1. Zr4GaP [P4/mcc]: r²SCAN mean atomic volume 19.4 Å^3/atom
2. tetragonal potassium orthovanadate [No. 121]: r²SCAN mean atomic volume 20.1 Å^3/atom [expt.: volume 17.82 Å³/atom (diffraction)]
3. rhombohedral Al6C3N2 [No. 166]: HSE mean atomic volume 11.2 Å^3/atom [expt.: volume 11.08 Å³/atom (diffraction)]
4. K2N2Cl [C2/m]: vdW-DF3-opt2 mean atomic volume 23.0 Å^3/atom